Within optB88-vdW+U, infinite-layer CaFeO2 [P4/mmm, tetragonal] is found to have a net spin moment of 1.00 μ_B/atom. Within MACE-MPA-0+D3(BJ) (machine-learned potential), monoclinic MgGeP2O8 [C2/m, monoclinic] is found to have a volume per atom of 10.6 A^3/atom. In the lab, Ga3P2Sb (alloy, F-43m) shows a band gap of 1.7 eV (film, spectroscopic ellipsometry). tetragonal Ga3P2Sb [I-4m2, tetragonal] was studied in TASK, where its calculated direct band gap equals 1.275 eV. GeSi5C6 [C222] was studied in RS-DDH, where its calculated band gap Eg equals 2.35 eV. Within LDA, tetragonal FeIr2Al3 [P4/mmm, tetragonal] is found to have a mean density of states in a window of roughly ±0.2 eV centred on EF of 0.536 states/eV per atom and a maximum local spin moment of 0.000 μ_B. Within r2SCAN, LuZrTi2P2 [I4mm] (+1.5% biaxial strain in the (001) plane) is found to have a lattice parameter a of 3.802 angstrom, a cell length c of 14.48 angstrom, a density of 6.724 g cm⁻³, an average distance from each atom to its closest neighbor of 2.686 angstrom, a minimum distance from Ti to its nearest neighbors of 2.627 angstrom and a largest Ti–ligand distance in the first coordination shell of 2.688 angstrom. Within rev-vdW-DF2, hexagonal BN ([1-100] axis strained uniaxially by +2.4%) is found to have a strain-induced change in total energy of 12.91 meV atom⁻¹ and an axial stress under uniaxial loading (tensile positive) of 19.24 GPa. Within PET-OMAD-S (machine-learned potential), Ga4AlSb5 [I-4m2] is found to have a lowest zone-center optical phonon frequency (negative if imaginary) of 43.89 cm-1, a lattice thermal conductivity (κxx + κyy + κzz)/3 at 300 K of 22.76 W/mK, a basal-plane (⊥ c) lattice thermal conductivity at T = 300 K of 25.30 W/mK and a mean phonon thermal conductivity κph at 300 K, excluding phonon-isotope scattering of 23.15 W/mK. Within HSE06, Fe2Rh6Al3Ga [I4mm] is found to have a net spin moment of 0.76 μ_B/atom. Within WC, orthorhombic VMnIrNi [Pmmm, orthorhombic] (+2% [100] uniaxial strain, lateral dimensions fixed) (remark: doubtful) is found to have a mean density of states in a window of roughly ±0.2 eV centred on EF of 0.976 states/eV per atom, a mean magnitude of the group velocity on the Fermi surface of 2.841 10⁵ m/s, a spin polarization near the Fermi level of -4.64 % and a maximum local spin moment of 2.571 μ_B. Al2Y [I4/mmm] was studied in WC+SOC, where its mean density of states in a window of roughly ±0.2 eV centred on EF equals 0.737 states/eV per atom. Within PBEsol, orthorhombic Mg2SiO4 [Cmc2_1, orthorhombic] ((001)-plane biaxial strain: +2.4%) is found to have a strain-induced change in total energy of 10.56 meV atom⁻¹ and a mean biaxial stress (tension positive) of 7.567 GPa. tetragonal PdNiCuGa [I-4m2, tetragonal] was studied in r2SCAN, where its phonon-limited basal-plane resistivity at 300 K equals 5.622 micro-ohm cm, its phonon resistivity ρph parallel to c at T = 300 K equals 2.914 micro-ohm cm, its electron-phonon coupling constant λ equals 0.159 and its mean free path of electrons at 300 K equals 24.99 nm. rhombohedral Ge7Sb [R3m, rhombohedral] was studied in LDA, where its calculated band gap Eg equals 0.00 eV. monoclinic ordered In0.8Al0.2Sb0.6P0.4 [Cm, monoclinic] was studied in optB86b-vdW, where its calculated band gap Eg equals 0.00 eV. Within LDA, MgZn7S7Se [P3m1] (remark: doubtful: it includes the strain energy of another functional's geometry) is found to have an E_f of -0.91 eV atom⁻¹. Within r²SCAN+rVV10, rhombohedral ordered Sn0.4Ge0.6Se0.2Te0.8 [R3m, rhombohedral] (biaxially strained by -2.4% in the (11-20) plane, cell otherwise fixed) is found to have a lowest zone-center optical phonon frequency (negative if imaginary) of 36.37 cm-1. hexagonal Ru2Si [P-62m, hexagonal] was studied in HISS, where its mean density of states in a window of roughly ±0.2 eV centred on EF equals 0.195 states/eV per atom. Within PBEsol, tetragonal YCrSi [P4/nmm, tetragonal] (remark: not the ground state; doubtful) is found to have a volume per atom of 17.5 A^3/atom. Measurements on CdTe (zinc blende, F-43m) find a band gap of 1.47 eV (298 K). Within MVS, tetragonal CdTe [P4_2/mnm, tetragonal] is found to have a calculated band gap Eg of 2.43 eV. Within optB88-vdW, orthorhombic ordered TiSi0.5Ge0.5 [Amm2, orthorhombic] is found to have a mean density of states in a window of roughly ±0.2 eV centred on EF of 0.451 states/eV per atom and a mean magnitude of the group velocity on the Fermi surface of 2.613 10⁵ m/s. rhombohedral HfZrVN2 [R3m, rhombohedral] was studied in r²SCAN+SOC, where its mean density of states in a window of roughly ±0.2 eV centred on EF equals 0.451 states/eV per atom. Bi2O2Te [I4/mmm] (+1.6% biaxial strain in the (110) plane) was studied in LDA (VWN), where its mean density of states in a window of roughly ±0.2 eV centred on EF equals 0.078 states/eV per atom. Within SevenNet-l3i5 (machine-learned potential), cubic KTaO3 [Pm-3m, cubic] ([001] axis strained uniaxially by +2.4%) is found to have a strain-induced change in total energy of 8.446 meV atom⁻¹ and an axial stress under uniaxial loading (tensile positive) of 8.340 GPa.